Simulation summary

DFT-PBEsol gives trigonal InBNP (#156) (pressure: 2.5 GPa) a computed VBM–CBM gap of 0.00 eV.
EAM (force field) predicts that gamma′-Co3Ta (remark: without LO-TO splitting) has a highest phonon wavenumber at q = 0 (without LO–TO splitting) of 285 1/cm.
r2SCAN+SOC gives rhombohedral PtFeF6 (#148) a density of electronic states g(E) within roughly 0.2 eV on either side of the Fermi level of 0.289 states/eV per atom, a maximum local spin moment of 4.023 μB and a largest single-atom μ_orb (magnitude) of 0.102 μB.
AM05 predicts that tetragonal Pd3ScMg2 (#123) ([110] axis strained uniaxially by +1.5%) has a density of electronic states g(E) within roughly 0.2 eV on either side of the Fermi level of 0.449 states/eV per atom, a strain energy of 1.245 meV per atom and a σ (uniaxial, tension positive) of 1.153 GPa.
HSEsol+SOC predicts that rhombohedral Ge5SSe3Te (#160) (pressure: 6 GPa) has a computed VBM–CBM gap of 0.19 eV.
DFT (r2SCAN) predicts that orthorhombic Ga5N4P (#44) (remark: doubtful: the gap is so narrow that the bands may be crossed or inverted) has a computed VBM–CBM gap of 0.13 eV.
DFT-PBEsol gives trigonal Pb4SiGe3 (#156) (-2.25% biaxial (10-10) strain at constant perpendicular cell length) a minimum optical phonon frequency ω_min at the Γ point (imaginary modes negative) of 16.97 1/cm.
DFT (LDA) predicts that trigonal AlZnNi4Zr2 (#164) has a density of electronic states g(E) within roughly 0.2 eV on either side of the Fermi level of 0.695 states/eV per atom.
DFT-PBEsol predicts that tetragonal ZnAu2Al3 (#123) has a ΔEf of -0.20 eV atom⁻¹.
hybrid DFT (HSE06) predicts that hexagonal SnPdLa (#187) has a minimum optical phonon frequency ω_min at the Γ point (imaginary modes negative) of 90.81 1/cm.
DFT (r2SCAN) predicts that tetragonal SnZrO4 (#109) has a GH of 96.05 GPa, a Young's modulus (Voigt–Reuss–Hill average) of 249.9 GPa, an ω_max(Γ) of the simulation cell of 773.2 1/cm, an enthalpy of mixing ΔH_mix from the P42/mnm end members SnO2 and ZrO2 of 34.59 meV per atom, a Poisson's ratio from the Hill-averaged bulk and shear moduli of 0.301 and a polycrystalline longitudinal sound velocity of 7.473 km/s.
HISS gives rhombohedral TaO (#166) a minimum optical phonon frequency ω_min at the Γ point (imaginary modes negative) of 229.0 1/cm.
PET-OMat-S (machine-learned potential) gives rhombohedral SnCdPb2Se4 (#160) a GH of 16.23 GPa, a Young's modulus (Voigt–Reuss–Hill average) of 43.70 GPa, an elastic constant C11 of 65.57 GPa, an elastic constant C12 of 39.09 GPa, an elastic constant C13 of 37.39 GPa and an elastic constant C33 of 67.92 GPa.
HISS predicts that monoclinic GaIn3AsPSb2 (#8) (-1.5% biaxial (001) strain at constant perpendicular cell length) has a computed VBM–CBM gap of 0.59 eV.
DFT-PBEsol gives tetragonal Nb2V (#139) a density of electronic states g(E) within roughly 0.2 eV on either side of the Fermi level of 1.552 states/eV per atom and a ⟨vF⟩ of 3.986 10⁵ m/s.
PBE0 predicts that orthorhombic ZnCdSSe (#25) (+2.4% equibiaxial strain in (001)) has a computed minimum direct band gap of 2.674 eV. As measured, Cd0.5Zn0.5S0.5Se0.5 (wurtzite, P63mc) has a band gap of 2.45 eV (film, 300 K, optical transmission).